Calculated properties

We ran DD-RSH-CAM with spin-orbit coupling on Cs2Mg3Te4 (Ibam) and found that its calculated band gap is 3.91 eV. We ran r2SCAN meta-GGA on Zr3Ta2C5 (C2/m) and found that its formation energy is -0.92 eV per atom. When InTe3 (Cmcm) is calculated with r2SCAN+rVV10, the density is 6.73 g/cm³, the energy above competing phases is 79 meV/atom, the cohesive energy is 2.73 eV/atom and the states at Fermi level is 0.35 per eV per atom. When ErRh2CuB (P4/mmm) is calculated with r2SCAN meta-GGA, the shear modulus is 41.9 GPa and the Young's modulus is 117 GPa. We ran r2SCAN meta-GGA on AgCd3 (P-6m2) and found that its volume is 20.1 Å³ per atom. As measured, Sr3Ga3TaSi2O14 (P321) has a volume of 13.15 Å³/atom (diffraction). When langasite-type Sr3Ga3TaSi2O14 is calculated with r2SCAN meta-GGA, the volume is 13.2 Å³ per atom. We ran GGA-PBEsol on InGeTe3 (R-3) and found that its shear modulus is 13 GPa and its Young's modulus is 34 GPa. When BaMg2O3 (P-3m1) is calculated with r2SCAN meta-GGA, the bulk modulus is 116 GPa.